Simulation summary

When O3-potassium chromium disulfide (-3.6% biaxial strain in the (0001) plane, other dimensions held) is calculated with LDA, the maximum local spin moment is 2.835 μ_B. When unstrained KCrS2 (R-3m) is measured, the ordered moment is 3.04 μB (powder, for Cr, neutron diffraction).
When La2NiSnO6 (space group P4/mmm) is calculated with PBEsol (remark: doubtful), the maximum local spin moment is 0.547 μ_B.